DFT results

formula  space group  case  method  remark  result  measured
Cr₃MnS₄  P2/m, no. 10  -  PBEsol  not the ground state  density 5.241 g/cm³; mean distance to the nearest neighbour 2.372 Å; lattice constant b 3.350 Å; lattice constant c 5.804 Å; β of the conventional cell 90.18 °; mean distance from the S site to its 6 nearest neighbours 2.377 Å  -
Ta₆NiZn  Pm-3, no. 200  -  PET-OMat-S (machine-learned potential)  -  formation energy -0.02 eV per atom  -
In₃GaSe₃S  -  freestanding sheet, +2.4% biaxial strain in its plane  PBE  -  calculated smallest direct gap 1.212 eV  -
CaMnF₄  I4/mcm, no. 140  -2.4% biaxial strain in the (001) plane  SevenNet-l3i5 (machine-learned potential)  -  lowest optical phonon at the zone centre (negative if imaginary) -79.22 cm⁻¹  -
In₂PBr  Pmn2₁, no. 31  -  HSE06@PBE  -  calculated smallest direct gap 1.420 eV  -
ordered Cd₀.₅Zn₀.₅Se  R3m, no. 160  -  PBE0@PBE  -  calculated band gap 2.29 eV  Cd0.5Zn0.5Se (alloy, F-43m): band gap 2.1 eV (experimental value quoted from Adachi's 2009 compilation)
Fe₂CoNi  P4/mmm, no. 123  -  PET-OMat-S (machine-learned potential)  doubtful: it relaxed to a cell whose proportions differ from the given one's by over 8%  formation energy -0.01 eV per atom  -
ordered CdS₀.₂Te₀.₈  R3m, no. 160  -  SevenNet-l3i5 (machine-learned potential)  -  formation energy -0.48 eV per atom  -